DFT results

DFT (r2SCAN) gives La₂O₂Te (I4/mmm, no. 139) a unit cell dimension c of 13.150 Å. Experimentally, it has a = 4.123, c = 13.096 Å (X-ray diffraction).